First-principles data

## GdNiO2 [P4/mmm, #123]
MACE-MPA-0 (machine-learned potential) results
bulk modulus B: 160 GPa

## ScTi3Bi2P2 [P-3m1, #164], ordered P3m1 structure with 2% unlike-atom pairs
GGA-PBEsol results
bulk modulus B: 104 GPa

## Zn2Si2Bi3Sb [C2]
GGA-PBEsol results
bulk modulus B: 48 GPa

## BeCu2TiSe4 [I-42m]
PET-OMAD-S (machine-learned potential) results
bulk modulus B: 74 GPa

## TiCoPtAl [I-4m2, #119]
SevenNet-0 (machine-learned potential) results
bulk modulus B: 181 GPa

## Sr2BiI [P4/mmm, #123], constrained to the Ca2BiI lattice
PET-OMat-S (machine-learned potential) results
bulk modulus B: 45 GPa

## manganese silicon nitride [P63/mmc, #194]
HSE results
remark: not the ground state
bulk modulus B: 226 GPa

## uranium arsenide [P63/mmc, #194], from an initial WZ structure
MACE-MPA-0 (machine-learned potential) results
bulk modulus B: 68 GPa
measured: UAs (Fm-3m): bulk modulus 98 GPa (high-pressure X-ray diffraction)

## Cd3SSeTe [Imm2]
BLYP+D3(BJ) results
bulk modulus B: 51 GPa

## HfTi3C2N2 [R-3m, #166]
r²SCAN results
bulk modulus B: 269 GPa

## Cu3Ag [P63/mmc, #194]
MACE-MPA-0 (machine-learned potential) results
bulk modulus B: 115 GPa

## ScMo2B6 [P6/mmm, #191]
r²SCAN results
bulk modulus B: 274 GPa